{"formula": "La5AgZn4", "sg": "P4/mmm", "case": "(001) surface, ending in half a plane of Ag over La", "xc": "DFT (r2SCAN)", "E_surf [J m-2]": 0.98}
{"formula": "(201)-oriented La2Te4O11 surface", "sg": "No. 15", "case": "terminated by O over Te", "xc": "DFT (r2SCAN)", "E_surf [J m-2]": 0.47}
{"formula": "Ru3Sn7", "sg": "No. 229", "xc": "DFT (r2SCAN)", "mean atomic volume [Å3/atom]": 20.8, "lab value": "volume 20.46 Å³/atom (293 K, diffraction)"}
{"formula": "(011)-oriented black elemental phosphorus surface", "case": "terminated by P over P", "xc": "r²SCAN+rVV10", "displacement of surface phosphorus atoms away from the middle of the slab [Å]": -0.49}
{"formula": "(211)-oriented SrMg4Ag2 surface", "sg": "No. 136", "case": "terminated by Mg over MgAg", "xc": "DFT (r2SCAN)", "E_surf [J m-2]": 0.77}
{"formula": "InGa2Sb3", "sg": "No. 9", "case": "Mg incorporated on the In sublattice (Mg(In)), under the most favorable growth conditions for the defect", "xc": "r²SCAN+rVV10 with HSE06 band edges", "defect formation energy at mid-gap [eV]": 0.29}
{"formula": "MgSO4 (anhydrous magnesium sulfate)", "sg": "No. 62", "case": "Li incorporated on the Mg sublattice (Li(Mg))", "xc": "r²SCAN with HSE06 band edges", "remark": "further charges may be stable", "ZPL position for electron capture by a center of charge 0 [eV]": 5.99, "relaxation energy for electron capture in charge state 0 [eV]": 1.65, "avg. phonon energy (e⁻ capture at q = 0) [meV]": 95, "S (Huang–Rhys, lower bound) for e⁻ capture at q = 0": 17.5, "classical barrier for nonradiative electron capture in the 0 charge state [eV]": 2.84, "E_em (radiative e⁻ capture, initial charge 0) [eV]": 4.34}
{"formula": "(001)-oriented YCuS2 surface", "sg": "No. 19", "case": "terminated by S over YCu, from the bulk band edges", "xc": "hybrid DFT (HSE06)", "IP [eV]": 6.19}
{"formula": "GeS2", "sg": "P42/nmc", "case": "F on S's site", "xc": "DD-RSH-CAM", "ε(+/0) − E_v [eV]": 1.18, "E_c − ε(+/0) [eV]": 1.62, "ε(0/-) − E_v [eV]": 1.75, "E_c − ε(0/-) [eV]": 1.05}
{"formula": "Be(H2PO2)2 (beryllium phosphinate)", "sg": "No. 92", "case": "Ga incorporated on the Be sublattice (Ga(Be))", "xc": "r²SCAN+rVV10 with HSE06 band edges", "number of unpaired electrons in the +1 charge state": 0.00, "number of unpaired electrons in the 0 charge state": 1, "number of unpaired electrons in the -1 charge state": 0.00}
{"formula": "BAs (boron monoarsenide)", "case": "interstitial Cl (Cl(i)) diffusion, zinc-blende, q=+1", "xc": "DFT (r2SCAN)", "remark": "this method missed its lab check", "E_m (3D) [eV]": 1.65}
{"formula": "Mg2ZnO3", "sg": "No. 36", "case": "Ce incorporated on the Zn sublattice (Ce(Zn)), under the most favorable growth conditions for the defect", "xc": "r²SCAN with HSE06 band edges", "remark": "further charges may be stable", "defect formation energy at mid-gap [eV]": 1.01}
{"formula": "Ca2Cu9Zn3", "sg": "No. 21", "case": "paired Cu-on-Zn and Zn-on-Cu antisites, charge: 0", "xc": "DFT (r2SCAN)", "antisite pair formation energy (nearby sites) [eV]": -0.03}
{"formula": "beta-antimony dioxide", "sg": "No. 15", "case": "F incorporated on the O sublattice (F(O)), 8f site, fractional coordinates 0.19, 0.45, 0.68", "xc": "DD-RSH-CAM", "ε(+/-) − E_v [eV]": 3.41, "E_c − ε(+/-) [eV]": 0.83}
{"formula": "Ba4ZrN4", "sg": "P-1", "case": "(011) surface, ending in Ba over Ba and N", "xc": "DFT (r2SCAN)", "remark": "The ionisation energy lies outside the usual range, so it may be wrong", "displacement of surface barium atoms away from the middle of the slab [Å]": -0.13}
{"formula": "NbO2", "sg": "P21/c", "case": "(010) surface, ending in O over O and Nb, from the bulk band edges", "xc": "DFT (r2SCAN)", "IP [eV]": 5.09}
{"formula": "WC-type molybdenum mononitride", "sg": "No. 187", "case": "dilute Ba incorporated on the Mo sublattice (Ba(Mo))", "xc": "DFT (r2SCAN)", "enthalpy of dissolution per solute atom at saturation [eV]": 5.80, "volume change [Å³ per solute atom]": 17.2}
{"formula": "ZrSiO4 (zirconium(IV) silicate)", "sg": "No. 141", "case": "Al–F defect pair (Al(Si)–F(O))", "xc": "hybrid DFT (HSE06)", "remark": "the host may rearrange around F_O(-1)", "E_bind for Fermi level at the host's own trapped electron's level (positive means attraction) [eV]": -0.61}
{"formula": "(100)-oriented L12 MnNi3 surface", "case": "terminated by 2 Ni over MnNi", "xc": "DFT (r2SCAN)", "WF [eV]": 4.60}
{"formula": "(0001)-oriented SrMg2 Laves phase surface", "case": "terminated by Sr over 3 Mg", "xc": "DFT (r2SCAN)", "WF [eV]": 2.18}
{"formula": "Ga2TeSe2", "sg": "No. 109", "case": "Ga vacancy defect (Vac(Ga))", "xc": "r²SCAN+rVV10 with HSE06 band edges", "number of unpaired electrons in the +1 charge state": 0.00, "number of unpaired electrons in the 0 charge state": 1, "number of unpaired electrons in the -1 charge state": 0.00, "number of unpaired electrons in the -2 charge state": 1, "number of unpaired electrons in the -3 charge state": 0.00}
{"formula": "CdBeTe2", "sg": "No. 122", "case": "H interstitial (H(i)), under the most favorable growth conditions for the defect", "xc": "r²SCAN+rVV10 with HSE06 band edges", "E_f(q = +1, E_F = E_VBM) [eV]": 1.18, "E_f(q = 0, E_F = E_VBM) [eV]": 2.80, "E_f(q = -1, E_F = E_VBM) [eV]": 3.02}
{"formula": "(121)-oriented Mn2GeS4 surface", "sg": "No. 62", "case": "terminated by S over 2 S", "xc": "DFT (r2SCAN)", "displacement of surface sulfur atoms away from the middle of the slab [Å]": -0.04}
{"formula": "(31-2)-oriented Mg4MnO5 surface", "sg": "No. 12", "case": "terminated by Mg4MnO5 over Mg4MnO5", "xc": "r²SCAN+U", "E_CBM − E_SS (lowest unoccupied surface state) [eV]": 0.93, "direction-averaged surface stress (tensile positive) [N/m]": 3.6}